DFT results

trigonal In₂GeSe₂ (P3̄m1); r²SCAN+rVV10; E_form -0.27 eV atom⁻¹
monoclinic Fe₂OCl₄ (C2/m); r²SCAN+U+rVV10; E_form -1.15 eV atom⁻¹
orthorhombic MoMnTeO₆ (P2₁2₁2); r2SCAN; mass density 5.09 g/cm3; energy above the convex hull of competing phases 21 meV atom⁻¹; E_coh 4.90 eV atom⁻¹
chalcopyrite-type ZGP; r²SCAN+rVV10; theoretical electronic band gap 1.38 eV [experimental value: band gap 2.05 eV (experimental pseudodirect gap quoted from Landolt-Börnstein)]
monoclinic Zn₃O₅C (Cm), non-spin-polarized; r²SCAN+rVV10; cell volume per atom 10.4 Å^3/atom
KBa5Hf4RuTcO18 (P2/m); r2SCAN; maximum on-site magnetic moment 1.62 Bohr magnetons; magnetization 0.00 T; E(lowest non-FM order) − E(FM) -62 meV per magnetic atom
ZrTiO4 (Pca21); r2SCAN; K_0 189 GPa [experimental value: ZrTiO4 (columbite-type (alpha-PbO2), disordered cations, Pbcn): bulk modulus 144 GPa (ceramic, 300 K, high-pressure x-ray diffraction)]
monoclinic TiSc₄MgCs₆S₁₂ (P2/m), (101̄) surface plane; r2SCAN; surface formation energy 0.26 J m⁻²
PbFCl-type praseodymium oxychloride (P4/nmm); HSE06 (remark: 4f levels left out); theoretical electronic band gap 5.92 eV
trigonal In₂Co₂Si₃ (P3̄m1), non-spin-polarized; r2SCAN; cell volume per atom 16.0 Å^3/atom
Be13C5N2 (P4/mmm); diffusion Monte Carlo on cohesion (with LDA's fixed nodes); DMC atomization energy per atom 5.04 eV atom⁻¹
Ru2WO6 (Pmn21); r²SCAN+U; maximum on-site magnetic moment 0.63 Bohr magnetons; magnetization 0.00 T; E(lowest non-FM order) − E(FM) -32 meV per magnetic atom
CsRbSc6In6(NO2)2F40 (Pm); HSE06; theoretical electronic band gap 5.01 eV
trigonal tungstic oxide (WO₃) (P31c); HSE06, on r²SCAN+rVV10's cells; ΔE_g (HSE06) at 1% in-plane tensile strain -171 meV
orthorhombic In₂CoPr (Cmmm); r2SCAN; K_0 67 GPa
triclinic WMgNa₄O₆ (P1̄), (113̄) surface plane; r²SCAN+rVV10; surface formation energy 1.00 J m⁻²
CsTlFe2O4 (P1); HSE06; theoretical minimum direct band gap 3.54 eV
triclinic Ga₃BaSbO₅ (P1); r2SCAN; total magnetic moment per atom 0.00 Bohr magnetons per atom
trigonal PbTi₈HfSi₂C₆ (P3m1); r2SCAN; rigidity modulus 107.5 GPa; modulus of elasticity 268 GPa
monoclinic NaSbSe₂ (C2/c); r²SCAN+rVV10; mass density 4.76 g/cm3; energy above the convex hull of competing phases -55 meV atom⁻¹; E_coh 3.08 eV atom⁻¹ [experimental value: NaSbSe2 (β, NaCl type, high-temperature modification, Fm-3m): density 4.73 g/cm³ (X-ray density)]
tetragonal lithium orthoniobate (Li₃NbO₄) (P4₁22); G0W0@r²SCAN, before the exciton; theoretical G₀W₀ quasiparticle gap (excitonic effects neglected) 6.16 eV
monoclinic Fe₂Mg₂Se₅ (P2₁/m); r²SCAN+rVV10; mass density 4.59 g/cm3; energy above the convex hull of competing phases 76 meV atom⁻¹; E_coh 3.79 eV atom⁻¹; DOS at the Fermi level 0.14 per eV per atom
Li3LaAs2 (P63mc); r²SCANh; total magnetic moment per atom 0.00 Bohr magnetons per atom
ZnScO (R-3); r2SCAN; E_form -2.21 eV atom⁻¹